PBEsol run on HfNbN2 (No. 187) finished: unit-cell edge length a = 3.023 Å, c-axis length = 5.498 Å, crystallographic density Dx = 11.43 g/cm³, average distance from each atom to its closest neighbor = 2.210 Å
PBE run on Cs2AuInBr6 (No. 225), at a pressure of 1 GPa finished: unit-cell edge length a = 11.04 Å, crystallographic density Dx = 5.213 g/cm³, average distance from each atom to its closest neighbor = 2.987 Å, minimum distance from Cs to its nearest neighbors = 3.904 Å, longest Cs–neighbour distance in the first coordination sphere = 3.904 Å, change in cell volume = -3.466 %
PBEsol run on Ti2CN (No. 123) finished: unit-cell edge length a = 3.003 Å, c-axis length = 4.249 Å, crystallographic density Dx = 5.276 g/cm³, average distance from each atom to its closest neighbor = 2.124 Å
LDA run on orthorhombic platinum monogermanide finished: unit-cell edge length a = 5.699 Å, unit-cell parameter b = 3.670 Å, c-axis length = 6.049 Å, crystallographic density Dx = 14.05 g/cm³, average distance from each atom to its closest neighbor = 2.467 Å, minimum distance from Pt to its nearest neighbors = 2.467 Å [experiment: a = 5.75, b = 3.72, c = 6.11 Å (powder, X-ray diffraction, on the paper's own axes)]
PBEsol run on Be2MgZn2O5 (Cm), +3% biaxial strain in the (001) plane finished: unit-cell edge length a = 16.55 Å, unit-cell parameter b = 3.074 Å, c-axis length = 3.946 Å, crystallographic density Dx = 4.324 g/cm³, average distance from each atom to its closest neighbor = 1.774 Å, minimum distance from Zn to its nearest neighbors = 1.964 Å
PBE run on TaMoC2 (No. 166), at a pressure of 9 GPa finished: unit-cell edge length a = 3.108 Å, c-axis length = 15.10 Å, crystallographic density Dx = 11.87 g/cm³, average distance from each atom to its closest neighbor = 2.190 Å, minimum distance from C to its nearest neighbors = 2.189 Å, longest C–neighbour distance in the first coordination sphere = 2.194 Å
PBE run on CuInO2 (P4mm), at 1.5 GPa finished: unit-cell edge length a = 3.974 Å, c-axis length = 3.187 Å, crystallographic density Dx = 6.942 g/cm³, average distance from each atom to its closest neighbor = 2.070 Å, minimum distance from Cu to its nearest neighbors = 1.999 Å, longest Cu–neighbour distance in the first coordination sphere = 1.999 Å
PBE run on ordered CoGe0.5Si0.5 (No. 4), -1.5% uniaxial deformation along [001] finished: unit-cell edge length a = 6.421 Å, unit-cell parameter b = 4.552 Å, c-axis length = 6.337 Å, crystallographic density Dx = 7.839 g/cm³, average distance from each atom to its closest neighbor = 2.331 Å, minimum distance from Co to its nearest neighbors = 2.283 Å
PBE run on Si4GeC3 (No. 215), -1% uniaxial deformation along [111] finished: unit-cell edge length a = 4.675 Å, crystallographic density Dx = 3.592 g/cm³, average distance from each atom to its closest neighbor = 1.995 Å, minimum distance from Ge to its nearest neighbors = 2.209 Å, longest Ge–neighbour distance in the first coordination sphere = 2.213 Å, mean transverse normal strain = 0.177 %
PBE run on W3Ag (No. 10), (010) in-plane biaxial strain of +1% finished: unit-cell edge length a = 5.407 Å, unit-cell parameter b = 4.460 Å, c-axis length = 5.662 Å, crystallographic density Dx = 16.47 g/cm³, average distance from each atom to its closest neighbor = 2.704 Å, minimum distance from W to its nearest neighbors = 2.626 Å
PBEsol run on Si2GeO6 (No. 21) (remark: doubtful) finished: unit-cell edge length a = 5.132 Å, average distance from each atom to its closest neighbor = 1.627 Å
r2SCAN run on W2MoGe3Si3 (No. 107), (001) in-plane biaxial strain of +2% finished: unit-cell edge length a = 3.332 Å, c-axis length = 23.84 Å, crystallographic density Dx = 9.609 g/cm³, average distance from each atom to its closest neighbor = 2.599 Å, minimum distance from W to its nearest neighbors = 2.580 Å, longest W–neighbour distance in the first coordination sphere = 2.789 Å
PBE+D3(BJ) run on ordered MoS1.5Se0.5 (No. 164) finished: unit-cell edge length a = 3.179 Å, c-axis length = 24.49 Å, crystallographic density Dx = 5.687 g/cm³, average distance from each atom to its closest neighbor = 2.421 Å, minimum distance from Mo to its nearest neighbors = 2.397 Å, longest Mo–neighbour distance in the first coordination sphere = 2.518 Å
PBEsol run on Ag2PdPbO4 (No. 119) finished: unit-cell edge length a = 4.509 Å, crystallographic density Dx = 9.182 g/cm³, average distance from each atom to its closest neighbor = 2.176 Å
PBE run on LaSc2BiO6 (No. 155) finished: unit-cell edge length a = 5.785 Å, c-axis length = 13.95 Å, crystallographic density Dx = 6.578 g/cm³, average distance from each atom to its closest neighbor = 2.153 Å
PBEsol run on ordered PbTe0.5S0.5 (No. 123) finished: unit-cell edge length a = 4.390 Å, c-axis length = 6.212 Å, crystallographic density Dx = 7.964 g/cm³, average distance from each atom to its closest neighbor = 3.104 Å